Calculated properties

* WCrO₆, two-dimensional crystal, at the lattice parameters of WMoO₆: HSE06 (remark: doubtful) calculated smallest direct gap 2.385 eV
* hcp Ta (space group P63/mmc): LDA V/N 17.8 A^3/atom; vs observed: Ta (P-421m): volume = 18.41 Å³/atom (diffraction)
* tetragonal Ba₂TiSnO₆ (space group No. 99), (001) plane strained biaxially by -0.5%: PBE unit cell dimension a 5.744 angstrom, lattice constant c 4.218 angstrom, theoretical density 6.411 g/cm³, average nearest-neighbor distance 2.151 angstrom, shortest bond length from Ti to its first coordination sphere 1.814 angstrom, maximum distance from Ti to its first-shell neighbors 1.989 angstrom
* NbWC (space group P3m1): revPBE DOS within ~0.2 eV of EF 0.357 states/eV per atom, mean Fermi speed 6.345 10⁵ m/s
* rhombohedral K₂CaC₂O₆ (space group No. 166), (0001) plane strained biaxially by +3%: LDA directionally averaged hole effective mass (harmonic mean) 2.196 m_e, energy difference ΔE with respect to the unstrained lattice 8.996 meV atom⁻¹, mean in-plane stress σ∥ (positive = tensile) 3.947 GPa
* tetragonal AgZr₂ (space group No. 139): LDA V/N 20.0 A^3/atom; vs observed: volume = 21.08 Å³/atom (diffraction)
* rhombohedral ordered Mg₀.₅Zn₀.₅Se (space group No. 160): PBE+D4 directionally averaged hole effective mass (harmonic mean) 0.305 m_e, G_VRH 19.02 GPa, isotropic Young's modulus in the Voigt–Reuss–Hill (VRH) scheme 51.01 GPa, elastic constant C11 84.27 GPa, elastic constant C12 40.13 GPa
* tetragonal BaO₂ (space group No. 139), applied [001]–[100] shear of +1.8%: LAK average electron effective mass 0.58 m_e
* hcp Hf, 3 GPa: PBEsol volumetric strain -2.470 %
* Na3OCl (space group Pm-3m), -2% biaxial strain in the (111) plane: PBEsol+D3(BJ) average electron effective mass 0.35 m_e
* monoclinic HfZrW₂S₈ (space group No. 12): PET-OMAD-S (machine-learned potential) formation energy per atom -1.02 eV per atom
* rhombohedral SnLa₂TiO₆ (space group No. 148): PBE V/N 14.8 A^3/atom
* Co3Ni4Cu3 (space group P3m1): EAM (force field) V/N 11.3 A^3/atom
* trigonal ordered In₀.₇₅Ga₀.₂₅Te (space group No. 156): PBEsol+D3 (remark: without LO-TO splitting) highest Γ-point phonon frequency 249 cm-1
* zinc-blende HgTe: CHGNet 0.3.0 (machine-learned potential) bulk modulus B 25 GPa; vs observed: bulk modulus = 42.3 GPa
* tetragonal ZrTaC₂ (space group No. 123), (001) plane strained biaxially by +0.8%: PBE V/N 12.2 A^3/atom